1. palladium monogermanide (#129): BLYP average volume per atom 17.5 Å^3/atom; vs experiment: PdGe (Pnma): volume = 15.75 Å³/atom (diffraction)
2. W7Ir (#200): DFT (PBEsol) average volume per atom 15.6 Å^3/atom
3. GaAl3As2PSb (Pm): PET-OMAD-S (machine-learned potential) average volume per atom 23.7 Å^3/atom
4. AgTl3As2Se2 (#115): r2SCAN+D3(BJ)-ATM average volume per atom 29.7 Å^3/atom